Simulation summary

formula  space group  system  expt.  theory  V/N [A^3/atom]
rhombohedral WTaC2  R-3m  (10-10) biaxial strain, ε = -4.5%  -  DFT (PBEsol)  10.0
rutile stannic oxide  -  uniaxially strained by -1% along [001]  unstrained SnO2 (P42/mnm): volume = 11.91 Å³/atom (diffraction)  DFT (LDA)  11.7